Relaxed structures from a DFT study of interstitial O in BN (F-43m)

They can include metastable forms and reference structures, such as a clean host or a free molecule. Learned potentials proposed many of the starting structures, and made any amorphous part.

A periodic cell (B64N64O, charge +2, net moment 2 μB), relaxed in DD-RSH-CAM with forces of up to 0.16 eV/Å left:
129
Lattice="-7.2194 0 7.2194 0 7.2194 7.2194 -7.2194 7.2194 0" pbc="T T T"
B -3.574 3.614 0.044
B -7.219 7.255 0.044
B -5.396 5.434 0.063
B -3.598 1.809 1.818
B -5.402 3.612 1.827
B -7.218 5.428 1.827
B -9.022 7.232 1.818
N -2.698 2.714 2.715
N -4.501 4.52 2.726
N -6.31 6.329 2.726
N -8.117 8.132 2.715
B -3.603 0.007 3.611
B -5.404 1.809 3.616
B -1.797 1.814 3.611
B -7.214 3.616 3.618
B -3.599 3.615 3.616
B -9.021 5.426 3.616
B -5.406 5.424 3.618
B -1.798 5.408 3.609
B -7.216 7.231 3.616
N -4.503 2.713 4.519
N -6.31 4.52 4.522
N -2.692 4.522 4.521
N -8.117 6.327 4.519
N -4.502 6.328 4.523
N -9.92 8.13 4.514
N -6.309 8.139 4.52
N -8.081 9.97 4.501
B -5.421 0.002 5.421
B -7.216 1.809 5.417
B -9.02 3.615 5.417
B -5.406 3.616 5.413
B -1.793 3.632 5.423
B -10.827 5.408 5.423
B -7.214 5.425 5.413
B -3.6 5.426 5.417
B -9.02 7.23 5.413
B -5.404 7.231 5.417
B -1.801 7.23 5.429
B -10.819 9.029 5.413
B -7.198 9.039 5.421
B -5.313 10.744 5.649
B -7.307 12.735 5.649
N -6.311 2.71 6.318
N -8.119 4.519 6.318
N -4.5 4.521 6.318
N -9.929 6.325 6.315
N -6.309 6.331 6.317
N -2.697 6.328 6.33
N -11.725 8.12 6.314
N -8.114 8.14 6.314
N -4.501 8.132 6.329
N -9.911 9.935 6.315
N -6.297 9.889 6.404
N -8.16 11.752 6.404
B -9.021 1.809 7.217
B -5.406 1.805 7.209
B -7.218 3.612 7.207
B -3.595 3.616 7.21
B -9.025 5.424 7.21
B -5.402 5.428 7.207
B -10.823 7.226 7.223
B -7.214 7.236 7.209
B -3.598 7.231 7.217
B -9.016 9.034 7.223
B -5.401 9.005 7.263
B -7.224 10.826 7.283
B -9.045 12.646 7.264
N -8.125 2.707 8.111
N -9.92 4.522 8.131
N -6.31 4.52 8.106
N -8.123 6.334 8.103
N -4.495 6.334 8.111
N -13.527 8.128 8.13
N -9.919 8.13 8.127
N -6.312 8.131 8.13
N -2.7 8.13 8.132
N -11.716 9.926 8.103
N -9.918 11.738 8.131
N -11.718 6.331 8.153
N -8.121 9.929 8.153
N -4.496 9.927 8.153
N -6.31 11.739 8.157
N -8.124 13.552 8.153
B -7.22 1.785 8.99
B -9.043 3.613 8.992
B -5.392 3.603 8.97
B -10.816 5.424 9.041
B -7.228 5.437 8.97
B -3.576 5.427 8.992
B -12.625 7.233 9.041
B -9.018 7.229 9.025
B -5.4 7.255 8.991
B -10.822 9.031 9.025
B -7.214 9.027 9.041
B -9.023 10.836 9.041
N -8.164 4.517 9.852
N -9.912 6.327 9.944
N -6.306 6.374 9.851
N -11.723 8.138 9.944
N -8.116 8.121 9.944
N -4.503 8.128 9.935
N -13.533 9.885 9.851
N -9.928 9.932 9.944
N -6.31 9.93 9.945
N -11.675 11.743 9.852
N -8.119 11.74 9.945
N -9.922 13.546 9.934
B -7.286 3.546 10.626
B -5.334 5.494 10.626
B -10.82 7.23 10.837
B -7.198 7.226 10.829
B -12.641 9.034 10.829
B -9.019 9.03 10.837
B -10.822 10.852 10.828
N -13.529 11.739 11.128
N -9.92 8.13 11.745
N -6.311 8.121 11.74
N -8.118 9.931 11.742
N -9.928 11.738 11.74
N -11.758 13.509 11.721
N -8.079 6.288 11.758
N -11.76 9.972 11.758
O -13.529 11.74 12.389
B -10.819 9.03 12.649
N -8.119 8.127 13.548
N -9.922 9.932 13.549
N -11.679 11.727 13.624
N -13.542 13.59 13.623
